crystal & symmetry & system & expt. & method & volume [Å³/atom] \\
\hline
monoclinic TaP$_2$ (tantalum diphosphide) & C2/m, no. 12 & - & - & GGA-PBEsol & 15.6 \\
trigonal SrAl$_2$Si$_2$ & P$\bar{3}$m1, no. 164 & - & - & GGA-PBEsol & 22.1 \\
NaCl-type sodium bromide & - & at 2 GPa & NaBr (Fm-3m) at ambient pressure: volume = 26.64 Å³/atom (diffraction) & GGA-PBEsol & 24.0 \\
B1 strontium telluride & - & ε$_{biax}$ = +3.6% in the (111) plane & - & DFT-LDA & 35.9 \\
zinc-blende aluminum arsenide & - & - & volume = 22.67 Å³/atom (diffraction) & GGA-PBE & 23.6 \\
rhombohedral CaCN$_2$ (calcium cyanamide) & R$\bar{3}$m, no. 166 & at 8 GPa & CaCN2 (R-3m) at ambient pressure: volume = 14.54 Å³/atom (diffraction) & PET-OMat-S (machine-learned potential) & 13.5 \\
K & Im-3m & +1% uniaxial strain along [110] & unstrained K (Im-3m): volume = 71.77 Å³/atom (66 K, diffraction) & MACE-MPA-0 (machine-learned potential) & 75.0 \\
wurtzite indium(III) nitride & - & ε_[11$\bar{2}$0] = +3.6%, uniaxial & unstrained InN (P63mc): volume = 15.39 Å³/atom (diffraction) & GGA-PBEsol & 15.6 \\
AlB2-type scandium diboride & - & at 10 GPa & ScB2 (P6/mmm) at ambient pressure: volume = 10.08 Å³/atom (diffraction) & PET-OMAD-S (machine-learned potential) & 9.3 \\
perovskite potassium tantalum oxide & - & ε$_{biax}$ = +0.75% in the (001) plane & unstrained KTaO3 (Pm-3m): volume = 12.69 Å³/atom (298 K, diffraction) & PET-MAD-S 1.6 (machine-learned potential) & 12.9 \\
Ba & Im-3m & - & volume = 63.44 Å³/atom (300 K, diffraction) & GGA-PBEsol & 58.1 \\
ZnTe & F-43m & - & volume = 28.22 Å³/atom (diffraction) & GGA-PBEsol & 28.0 \\
hexagonal Nb$_2$AsP & P$\bar{6}$m2, no. 187 & - & - & GGA-PBEsol & 16.3 \\
AuCu3-type YSn$_3$ & Pm$\bar{3}$m, no. 221 & - & - & GGA-PBE & 26.2 \\
tetragonal YNi$_2$B$_2$C (yttrium nickel borocarbide) & I4/mmm, no. 139 & - & - & GGA-PBE & 10.9 \\
beta-silicon carbide & - & - & volume = 10.35 Å³/atom (diffraction) & CHGNet 0.3.0 (machine-learned potential) & 10.5 \\
rhombohedral Sb & R-3m & +1% biaxial strain in the (10-10) plane & unstrained Sb (R-3m): volume = 30.14 Å³/atom (diffraction) & r²SCAN & 32.0 \\
chalcopyrite CuGaSe2 & I-42d & - & volume = 21.76 Å³/atom (293 K, diffraction) & PET-OMAD-S (machine-learned potential) & 21.5 \\
rock-salt HfN & Fm-3m & at 3 GPa & HfN (Fm-3m) at ambient pressure: volume = 11.53 Å³/atom (diffraction) & SevenNet-0 (machine-learned potential) & 11.6 \\
alpha-cristobalite SiO2 & P41212 & at 6 GPa & SiO2 (P41212) at ambient pressure: volume = 14.36 Å³/atom (301 K, diffraction) & LAK & 11.5 \\
BAlP2 & P3m1 & - & - & PET-MAD-S 1.6+D3(BJ) (machine-learned potential) & 15.7 \\
anatase titania & I4$_1$/amd, no. 141 & ε$_{biax}$ = +1% in the (001) plane & unstrained TiO2 (I41/amd): volume = 11.36 Å³/atom (diffraction) & GGA-PBE & 11.8 \\
tetragonal OsO$_2$ (osmium dioxide) & P4$_2$/mnm, no. 136 & at 2.5 GPa & OsO2 (P42/mnm) at ambient pressure: volume = 10.75 Å³/atom (diffraction) & GGA-PBE & 10.7 \\
blue gold (AuIn$_2$) & - & ε$_{biax}$ = +1.6% in the (001) plane & unstrained AuIn2 (Fm-3m): volume = 22.91 Å³/atom (diffraction) & r²SCAN & 24.0 \\